formula & space group & theory & bulk modulus [GPa] & measured \\
\hline
FeRuSi$_3$ & P2$_1$/c & DFT (r2SCAN) & 205 & - \\
Ba3Sc2F12 & P4/mbm & DFT (r2SCAN) & 67 & - \\
Cu$_2$GaAlO$_4$ & R$\bar{3}$m & DFT (r2SCAN) & 181 & - \\
K$_3$Sr$_2$P & P4/nmm & DFT (r2SCAN) & 8 & - \\
nitrogen(III) fluoride & P6$_3$mc & DFT (r2SCAN) & 4 & - \\
V$_3$Co$_3$O & Fd$\bar{3}$m & DFT (r2SCAN) & 232 & - \\
RuBe$_3$ & P2$_1$/c & DFT (r2SCAN) & 190 & - \\
Ac$_2$Ge$_2$O$_7$ & Fd$\bar{3}$m & DFT (r2SCAN) & 171 & - \\
Cu$_9$Be$_5$AuSi$_5$S$_{20}$ & I$\bar{4}$ & DFT (r2SCAN) & 93 & - \\
Mg$_3$Ni$_4$O$_8$ & R$\bar{3}$m & r2SCAN+U & 172 & - \\
CsHgSbTe3 & Pbca & DFT (r2SCAN) & 13 & - \\
Hf$_3$Pd & Cmcm & DFT (r2SCAN) & 127 & - \\
kyawthuite (BiSbO4) & C2/c & DFT (r2SCAN) & 99 & - \\
Fe$_3$WO$_6$ & P1 & r2SCAN+U & 151 & - \\
chalcopyrite copper indium sulfide & I$\bar{4}$2d & DFT (r2SCAN) & 74 & bulk modulus = 75 GPa \\
In$_2$ON & P4/mmm & DFT (r2SCAN) & 146 & - \\
Mo2BC & Cmcm & DFT (r2SCAN) & 333 & - \\
Mg$_{31}$CoO$_{32}$ & R$\bar{3}$m & r2SCAN+U & 168 & - \\
Sc$_2$OsB$_2$ & Cmmm & DFT (r2SCAN) & 183 & - \\
CaLaY$_2$Te$_4$ & P4/mmm & r2SCAN+rVV10 & 59 & - \\
Ag2MgGeTe4 & I-4 & DFT (r2SCAN) & 42 & - \\
PbFCl-type zirconium oxysulfide & - & DFT (r2SCAN) & 179 & - \\
K$_2$SnNb$_3$O$_9$ & Pmm2 & DFT (r2SCAN) & 148 & - \\
Al$_{2}$BiSe$_{4}$ & P4/nnc & r2SCAN+rVV10 & 26 & - \\